DFT results

When a substitutional Nb impurity at the Pt site (site 1 of 2) in TiSn2Pt2Se10 (space group P3m1, #156) (on 1 of 6 sublattice sites) is calculated with HISS (remark: doubtful), the net spin magnetization integrated over the cell is 1 μB.
When Ir3NiSi2 (space group P-4m2, #115) is calculated with LDA, the mean density of states in a window of roughly ±0.4 eV centred on E_F is 0.642 states/eV per atom.
We ran optPBE-vdW on a substitutional Sn impurity at the Ti site (16-fold site) in η-Ti4Cu2O (on 1 of 16 sublattice sites) and found that its mean density of states in a window of roughly ±0.4 eV centred on E_F is 0.820 states/eV per atom, its net spin magnetization integrated over the cell is 0.001 μB and its largest atomic spin magnetic moment is 0.001 μB.
We ran HSE06 on a substitutional Se impurity at the O site in Y2BiO2 (space group I4/mmm, #139) (on 1 of 10 sublattice sites) (remark: doubtful: it includes the strain energy of another functional's geometry) and found that its energy of substitution is 5.81 eV.
When LuPb2(100) surface (space group I4/mmm, #139) (11.5 Å thin film) is calculated with MS0, the E_vac − E_F is 3.55 eV.
When a substitutional Zn impurity at the Cd site in H2CdO2 (space group Cm, #8) (on 1 of 6 sublattice sites) is calculated with GW (G₀W₀@HSE06), the calculated largest energy gap near the Fermi level is 4.337 eV and the calculated HOMO-LUMO gap is 4.337 eV. When H2CdO2 (P-3m1) is measured, the band gap is 4.45 eV (nanostructure, 40 nm, optical absorption).
When Ga2AlN3(110) surface (space group C222_1, #20) (4.2 Å thin film) is calculated with r2SCAN+D3(BJ)-ATM+SOC, the calculated band-gap energy is 0.00 eV. When Ga2AlN3 (alloy, P63mc) is measured, the band gap is 4.09 eV (film, photoluminescence peak).
We ran WC on a substitutional Sn impurity at the P site in BaAuP (space group P6_3/mmc, #194) (doped with 25% tin) and found that its mean density of states in a window of roughly ±0.4 eV centred on E_F is 0.273 states/eV per atom.
We ran HSE06 on a neutral Ga vacancy (next to 4 As) in In2Ga2As3Sb (space group Pmm2, #25) (32-atom supercell, referenced to the pure elements) (remark: doubtful: it includes the strain energy of another functional's geometry) and found that its formation energy is 4.05 eV.
We ran PBEsol+D3 on a neutral As vacancy (site 8 of 8) in GaAl3As4 (space group R3m, #160) (supercell size: 48 atoms) (remark: doubtful: the moment doesn't fit the electron count, so bands are partly filled on this k-mesh) and found that its calculated largest energy gap near the Fermi level is 0.393 eV and its calculated HOMO-LUMO gap is 0.000 eV. Experiment gives undoped Ga0.25Al0.75As (alloy, F-43m) a band gap of 2.0 eV (300 K, indirect, Schottky barrier photoresponse).
We ran r2SCAN on IrAl6Si2(10-10) surface (space group P-62m, #189) (17.3 Å thin film) and found that its mean density of states in a window of roughly ±0.2 eV centred on E_F is 0.195 states/eV per atom.
When V10Mn (space group C2/m, #12) is calculated with r2SCAN, the mean density of states in a window of roughly ±0.4 eV centred on E_F is 1.364 states/eV per atom.
We ran PBEsol on neutral Cu in an interstitial position in Gd3AlO6 (space group Cmc2_1, #36) (supercell size: 40 atoms) and found that its largest displacement of a host atom is 0.254 angstrom.
We ran PBEsol on Mn substituting for Ag in Ag2HgSnSe2Te2 (space group C2) (1 in 8) (remark: doubtful: the moment doesn't fit the electron count, so bands are partly filled on this k-mesh) and found that its net spin magnetization integrated over the cell is 4.335 μB and its largest atomic spin magnetic moment is 4.023 μB.
We ran PBEsol on a (100) thin film of Sc2AlN3 (thickness ≈ 11 Å, indexed as {211} in the underlying cubic cell) and found that its length of lattice vector a is 3.071 angstrom, its unit-cell parameter b is 7.518 angstrom, its mean nearest-neighbor separation is 2.024 angstrom and its distance between the outermost atomic planes is 9.200 angstrom.
When Co substituting for Fe (12-fold site) in Fe5GaP (space group P4/mmm) (1 in 20) is calculated with PBEsol, the mean density of states in a window of roughly ±0.4 eV centred on E_F is 0.868 states/eV per atom, the spin polarization near the Fermi level is -63.93 %, the net spin magnetization integrated over the cell is 38.66 μB and the largest atomic spin magnetic moment is 2.379 μB.
When gadolinium ditelluride (GdTe2) (space group P4/nmm, #129) is calculated with PBEsol, the average volume per atom is 28.4 Å3/atom.
When Pt3Ni(100) surface (space group I4/mmm, #139) (7.7 Å thin film) is calculated with r2SCAN (remark: doubtful: it includes the strain energy of another functional's geometry), the E_surf is 2.06 J m-2.
When Y4Al5Zn (space group Amm2, #38) is calculated with r2SCAN, the mean density of states in a window of roughly ±0.4 eV centred on E_F is 0.636 states/eV per atom and the Y2Al3–Y2Zn3 mixing energy (Cmcm endmembers as reference) is -6.532 meV/atom.
When neutral interstitial Mg in Mg2YSnN (space group P4/mmm, #123) (30-atom supercell, referenced to the pure elements) is calculated with mBEEF (remark: doubtful: it includes the strain energy of another functional's geometry), the formation energy is 3.21 eV.
We ran HSE06 on NaLi2AsO4 (space group Pmn2_1, #31) and found that its length of lattice vector a is 6.941 angstrom, its unit-cell parameter b is 5.246 angstrom, its unit cell dimension c is 5.064 angstrom, its D_calc is 3.166 g cm⁻³, its mean nearest-neighbor separation is 1.826 angstrom and its minimum interatomic distance is 1.684 angstrom.
When a neutral Ag vacancy (next to 11 Ag and 1 Sc) in ScAg8 (space group I4/mmm, #139) (supercell of 27 atoms, under silver-rich conditions) is calculated with MACE-MPA-0 (machine-learned potential), the formation energy is 0.78 eV.
We ran r2SCAN on Ir4Pt5(100) surface (space group I4/mmm, #139) (8.2 Å thin film) and found that its E_surf is 2.31 J m-2.
We ran HISS on a neutral Al vacancy (next to 3 Al, 8 Cu and 1 Ga) in Cu7GaAl4 (space group P-1, #2) (supercell size: 24 atoms) (remark: doubtful) and found that its mean density of states in a window of roughly ±0.4 eV centred on E_F is 0.184 states/eV per atom.
We ran PBEsol on NiVO4(110) surface (space group C2/c, #15) (4.5 Å thin film) and found that its E_surf is 0.32 J m-2.
We ran LDA on neutral antisite Sb on the In sublattice (site 2 of 3) in In3GaAl4Sb8 (space group Pm, #6) (32-atom supercell, referenced to the pure elements) (remark: doubtful: it includes the strain energy of another functional's geometry) and found that its formation energy is 1.44 eV.
We ran PBEsol on Hf3Ni2Si3Ge (space group Cm, #8) and found that its mean density of states in a window of roughly ±0.4 eV centred on E_F is 0.359 states/eV per atom and its Hf3Ni2Si4–Hf3Ni2Ge4 mixing energy (C2/m endmembers as reference) is -3.990 meV/atom.
We ran rSCAN on a substitutional Pd impurity at the Ge site in wurtzite-derived magnesium germanium nitride (on 1 of 8 sublattice sites) and found that its calculated largest energy gap near the Fermi level is 1.324 eV and its calculated HOMO-LUMO gap is 0.451 eV. When MgGeN2 (Pna21) is measured, the band gap is 4.28 eV (film, optical transmittance).
When the (110) surface of Cu2SiO3 (space group Cmc21) (14.0 Å film) is calculated with LDA, the ionization potential (IP) is 6.14 eV.
When a neutral Se vacancy (site 1 of 6) in Hf5S2Se6Te2 (space group P3m1, #156) (supercell size: 45 atoms) is calculated with r2SCAN+D3(BJ), the mean radial displacement of the defect's first coordination shell (positive outward) is 0.341 angstrom and the largest displacement of a host atom is 0.363 angstrom.
When a substitutional Zn impurity at the Al site in delafossite copper aluminum oxide (space group R-3m, #166) (on 1 of 7 sublattice sites) is calculated with r2SCAN (remark: doubtful), the energy of substitution is 4.82 eV.
We ran GW (G₀W₀@r2SCAN) on Bi substituting for Al in chalcopyrite CuAlSe2 (space group I-42d) (1 in 8) and found that its calculated largest energy gap near the Fermi level is 1.692 eV and its calculated HOMO-LUMO gap is 1.692 eV. Experiment gives undoped CuAlSe2 (I-42d) a band gap of 2.61 eV (diffuse reflectance).